Computed values

rock-salt NaBr [Fm-3m] was studied in PBE+D3 (remark: without LO-TO splitting), where its highest Γ-point phonon frequency equals 126 cm-1. Experiment gives NaBr (Fm-3m) a highest zone-centre phonon of 135 cm⁻¹ (film, far-infrared transmission).

MnS [Fm-3m, cubic] was studied in r²SCAN (remark: not the ground state; without LO-TO splitting), where its highest Γ-point phonon frequency equals 174 cm-1. In the lab, MnS (rock salt, Fm-3m) shows a highest zone-centre phonon of 185 cm⁻¹ (infrared reflectance).

C [Fmmm] (+1.5% shear strain between [010] and [001]) was studied in GFN1-xTB (tight binding) (remark: without LO-TO splitting), where its highest Γ-point phonon frequency equals 1501 cm-1. Measurements on C (Fmmm) find a highest zone-centre phonon of 1584 cm⁻¹ (nanostructure, Raman).

ZnCdMg2Se4 [Pm, monoclinic] (-2% uniaxial strain along [100]) was studied in PET-MAD-S 1.6 (machine-learned potential) (remark: without LO-TO splitting), where its highest Γ-point phonon frequency equals 297 cm-1.

Within GGA-PBE, GaBP2 [R3m, rhombohedral] (+1.6% biaxial strain in the (0001) plane) (remark: without LO-TO splitting) is found to have a highest Γ-point phonon frequency of 710 cm-1.

HfSn2SiO8 [Cmm2, orthorhombic] was studied in MACE-MPA-0 (machine-learned potential) (remark: without LO-TO splitting), where its highest Γ-point phonon frequency equals 789 cm-1.

Within GGA-PBEsol, Mo2WSi6 [C222, orthorhombic] (-4.5% uniaxial strain along [010], other dimensions held) (remark: without LO-TO splitting) is found to have a highest Γ-point phonon frequency of 465 cm-1.

Within PET-MAD-S 1.6 (machine-learned potential), TaN [P63mc, hexagonal] (remark: without LO-TO splitting) is found to have a highest Γ-point phonon frequency of 700 cm-1.

Al3Ga5Te8 [P3m1, trigonal] was studied in PET-OMat-S+D3(BJ) (machine-learned potential) (remark: without LO-TO splitting), where its highest Γ-point phonon frequency equals 383 cm-1.

InGaAs2 [P-4m2] (on the lattice of InGaP2) was studied in GGA-PBE (remark: without LO-TO splitting), where its highest Γ-point phonon frequency equals 274 cm-1.

Within PET-MAD-S 1.6 (machine-learned potential), GaAl3As4 [Amm2] (-2.4% biaxial strain in the (100) plane) (remark: without LO-TO splitting) is found to have a highest Γ-point phonon frequency of 393 cm-1.

Within GGA-PBEsol, hcp Ag [P63/mmc, hexagonal] (remark: without LO-TO splitting) is found to have a highest Γ-point phonon frequency of 177 cm-1.

Within PET-OMat-S (machine-learned potential), rock-salt VC [Fm-3m, cubic] (+2% biaxial strain in the (001) plane, other dimensions held) (remark: without LO-TO splitting) is found to have a highest Γ-point phonon frequency of 553 cm-1.

ZrSiS [P4/nmm, tetragonal] was studied in MACE-MPA-0+D3(BJ) (machine-learned potential) (remark: without LO-TO splitting), where its highest Γ-point phonon frequency equals 351 cm-1. In the lab, ZrSiS (P4/nmm) shows a highest zone-centre phonon of 347 cm⁻¹ (tetragonal PbFCl-type, single crystal, 300 K, Raman spectroscopy).

Within MEAM (force field), Co3Fe [C2/m, monoclinic] (remark: without LO-TO splitting) is found to have a highest Γ-point phonon frequency of 316 cm-1.

Within MACE-MPA-0 (machine-learned potential), Al4NiPtRu2 [Pm, monoclinic] (remark: doubtful: it relaxed to a cell whose proportions differ from the given one's by over 8%; without LO-TO splitting) is found to have a highest Γ-point phonon frequency of 347 cm-1.